Computed values

We ran LAK on ZrAuGa2 in P4/mmm and found that its cell volume per atom is 18 A^3/atom. When Mg2PbGeP4 in I-4 (on the lattice of Mg2PbGeAs4) is calculated with HSE06, the calculated electronic band gap is 1.2 eV. When MnTl₂Cl₅Br in I4mm (constrained to the Cs₂MnCl₅Br lattice) is calculated with PBEsol+DMFT, the calculated electronic band gap is 1.4 eV. We ran PBEsol on Mg₄TeSe₃ in Pm3̄m (-1% (111) biaxial strain) (remark: without LO-TO splitting) and found that its highest-frequency Γ mode without LO–TO splitting is 284 cm⁻¹. We ran optB88-vdW on PtRu in P4/mmm (strained +5.4% in shear between [100] and [001]) and found that its mean density of states in a window of roughly ±0.2 eV centred on EF is 1.475 states/eV per atom, its mean Fermi speed is 4.431 10⁵ m/s, its strain energy per atom is 26.04 meV/atom and its σ_shear is 10.15 GPa. We ran HSE06+BSE on CdN₆ in C2 (under uniaxial strain of +2.4% in the [100] direction) and found that its binding energy E_bind of the lowest momentum-direct exciton is 1.257 eV and its lowest optically allowed excitonic transition energy is 2.921 eV. We ran PBEsol on Al₉LaCa₂ in R3̄m and found that its room-temperature resistivity is 32 μΩ·cm. When Zn₂Ba₂OSe₂F₂ in I4/mmm is calculated with SevenNet-l3i5 (machine-learned potential), the E_f is -2.1 eV per atom. We ran r2SCAN+D3(BJ) on TiTeHBr in R3m and found that its cell volume per atom is 19 A^3/atom. We ran vdW-DF3-opt2 on InAl2BP4 in R3m (remark: doubtful: it includes the strain energy of another functional's geometry) and found that its E_f is -0.2 eV per atom. When PtKRbC₂ in P3m1 is calculated with rSCAN, the E_f is -0.2 eV per atom. We ran PBEsol on Pb₅SSeTe₃ in R3m and found that its cell volume per atom is 40 A^3/atom. We ran SevenNet-0 (machine-learned potential) on AgPtCaGe₂ in I4̄m2 and found that its E_f is -0.5 eV per atom. When Mg₅SrAs₄ in P3̄m1 is calculated with r2SCAN, the frequency of the lowest Γ-point optical mode (negative values denote imaginary frequencies) is 62.54 cm⁻¹, the mean κ_lat (T = 300 K) is 2.033 W m-1 K-1, the phonon thermal conductivity κph in the plane normal to c at 300 K is 2.019 W m-1 K-1, the κL along the c axis at 300 K is 2.062 W m-1 K-1 and the lattice thermal conductivity (κxx + κyy + κzz)/3 at 300 K with one isotope per element is 2.052 W m-1 K-1. We ran GAM on D022 Ni₃W and found that its mean density of states in a window of roughly ±0.2 eV centred on EF is 0.729 states/eV per atom, its mean Fermi speed is 2.814 10⁵ m/s, its polycrystalline shear modulus in the Voigt-Reuss-Hill approximation is 111.8 GPa, its Young's modulus (Voigt–Reuss–Hill average) is 288.6 GPa, its elastic stiffness constant C11 is 302.6 GPa and its elastic stiffness constant C12 is 221.2 GPa. We ran LDA on Ga₂ZnSe₃Te in P1 and found that its cell volume per atom is 25 A^3/atom. We ran r2SCAN on Al₅P₂Sb₃ in C2 and found that its cell volume per atom is 25 A^3/atom. We ran r2SCAN+SOC on Sn₅GeSi₃C₃ in Cm and found that its calculated electronic band gap is 0.0 eV. We ran LDA on Ru₂LaSiAs in I4mm (pressurized to 2 GPa) and found that its cell volume per atom is 17 A^3/atom. We ran BEEF-vdW on Cd₃Se₂Te in I4̄m2 and found that its cell volume per atom is 33 A^3/atom. We ran rVV10 on Cd6TeS5 in Cm and found that its E_f is -0.5 eV per atom. When 4H-zinc monosulfide (under uniaxial strain of +1.6% in the [0001] direction) is calculated with WC, the strain energy per atom is 1.907 meV/atom and the uniaxial stress (tension positive) is 1.875 GPa. We ran PET-OMat-S (machine-learned potential) on ZnCa₂SrBa in P4/mmm and found that its elastic stiffness constant C44 is 7.01 GPa, its νH is 0.294, its longitudinal wave velocity of the polycrystalline aggregate is 3.119 km s⁻¹, its transverse elastic wave velocity in the polycrystal is 1.686 km s⁻¹ and its Debye characteristic temperature from elastic data is 157.9 K. We ran WC on SnSc₂ZnN₄ in I4̄ (remark: doubtful: it includes the strain energy of another functional's geometry) and found that its E_f is -0.9 eV per atom. When Mn₂LuGe₂ in Fmmm is calculated with AM05, the total magnetic moment per atom is 0.8 μB per atom. We ran vdW-DF on VCuNi in P-6m2 and found that its cell volume per atom is 13 A^3/atom. When BiSeO in I4/mmm is calculated with MACE-MPA-0 (machine-learned potential) (remark: without LO-TO splitting), the highest-frequency Γ mode without LO–TO splitting is 372 cm⁻¹. When PtIn2 in Fm-3m (+2.4% biaxial strain in the (111) plane) is calculated with HSE06, the cell volume per atom is 22 A^3/atom. In the lab, unstrained PtIn2 (Fm-3m) shows a volume of 21.37 Å³/atom (diffraction). When Cd₃MgSe₄ in P4̄3m is calculated with r2SCAN, the E_f is -0.9 eV per atom. When Sc3ZrAs2 in P-4m2 is calculated with HSE06, the calculated electronic band gap is 0.0 eV. We ran PBEsol+DMFT on NbVP₂ in Pmc2₁ and found that its largest long-lived d-shell local moment in the paramagnetic state is 0.247 μB, its max. instantaneous d moment is 1.878 μB and its quasiparticle mass renormalization is 1.244. When Hg₂Mg₃Se₅ in I4̄m2 is calculated with HSE06, the calculated electronic band gap is 1.4 eV.